{"formula": "hexagonal Ga₂SeS", "sg": "P6₃mc, no. 186", "case": "under biaxial strain of +1.5% in the (0001) plane", "xc": "PBE+D3(BJ)", "lattice parameter a [Å]": 3.734, "c [Å]": 15.56, "theoretical density [g/cm³]": 4.428, "mean nearest-neighbour distance [Å]": 2.421, "minimum first-shell coordination distance d_min of Se [Å]": 2.464, "distance from selenium to the furthest atom in its first coordination sphere [Å]": 2.464}
{"formula": "Hf5N5O2", "sg": "C2/m", "case": "+1.6% biaxial strain in the (001) plane", "xc": "DFT (PBE)", "lattice parameter a [Å]": 10.57, "lattice parameter b [Å]": 3.118, "c [Å]": 9.029, "theoretical density [g/cm³]": 11.53, "mean nearest-neighbour distance [Å]": 2.184, "minimum first-shell coordination distance d_min of Hf [Å]": 2.113}
{"formula": "trigonal In₃GaN₄", "sg": "P3m1, no. 156", "xc": "DFT (PBEsol)", "lattice parameter a [Å]": 3.448, "c [Å]": 11.24, "theoretical density [g/cm³]": 6.747, "mean nearest-neighbour distance [Å]": 2.072, "minimum first-shell coordination distance d_min of Ga [Å]": 1.929, "distance from gallium to the furthest atom in its first coordination sphere [Å]": 2.066}
{"formula": "tetragonal Rb₂Ca₂AsSb", "sg": "P4mm, no. 99", "case": "under biaxial strain of +0.5% in the (001) plane", "xc": "DFT (PBEsol)", "lattice parameter a [Å]": 5.240, "c [Å]": 8.121, "theoretical density [g/cm³]": 3.335, "mean nearest-neighbour distance [Å]": 3.199, "minimum first-shell coordination distance d_min of Ca [Å]": 2.965, "distance from calcium to the furthest atom in its first coordination sphere [Å]": 3.121}
{"formula": "orthorhombic LiFeNbO₄", "sg": "Imma, no. 74", "xc": "DFT (PBE)", "lattice parameter a [Å]": 5.986, "lattice parameter b [Å]": 6.164, "c [Å]": 8.744, "theoretical density [g/cm³]": 4.523, "mean nearest-neighbour distance [Å]": 2.022, "minimum first-shell coordination distance d_min of O [Å]": 1.991}
{"formula": "In4Se3", "sg": "Pnnm", "case": "+2.4% biaxial strain in the (001) plane", "xc": "DFT (PBEsol)", "lattice parameter a [Å]": 12.57, "lattice parameter b [Å]": 15.22, "c [Å]": 4.070, "theoretical density [g/cm³]": 5.936, "mean nearest-neighbour distance [Å]": 2.727, "minimum first-shell coordination distance d_min of Se [Å]": 2.646, "expt.": "In4Se3 (orthorhombic layered, Pnnm): a = 15.297, b = 12.308, c = 4.081 Å (X-ray diffraction, on the paper's own axes)"}
{"formula": "orthorhombic GaAl", "sg": "Cmmm, no. 65", "xc": "DFT (PBEsol)", "lattice parameter a [Å]": 2.784, "lattice parameter b [Å]": 4.961, "c [Å]": 4.965, "theoretical density [g/cm³]": 4.684, "mean nearest-neighbour distance [Å]": 2.784}
{"formula": "tetragonal Pt₃Ni₃Sn₂", "sg": "P4̄m2, no. 115", "xc": "DFT (PBEsol)", "lattice parameter a [Å]": 3.843, "c [Å]": 7.779, "theoretical density [g/cm³]": 14.44, "mean nearest-neighbour distance [Å]": 2.691, "minimum first-shell coordination distance d_min of Ni [Å]": 2.673, "distance from nickel to the furthest atom in its first coordination sphere [Å]": 2.768}